With PBE, we obtain for Ruddlesden-Popper Sr₂TiO₄ (+2% isotropic strain within the (110) plane) a volume per atom of 14.3 Å³/atom. As measured, unstrained Sr2TiO4 (I4/mmm) has a volume of 13.58 Å³/atom (diffraction).
Calculations on ordered Mg₀.₅Hg₀.₅Se [R3m, #160] (-2% isotropic strain within the (10-10) plane) with LDA yield a volume per atom of 26.3 Å³/atom.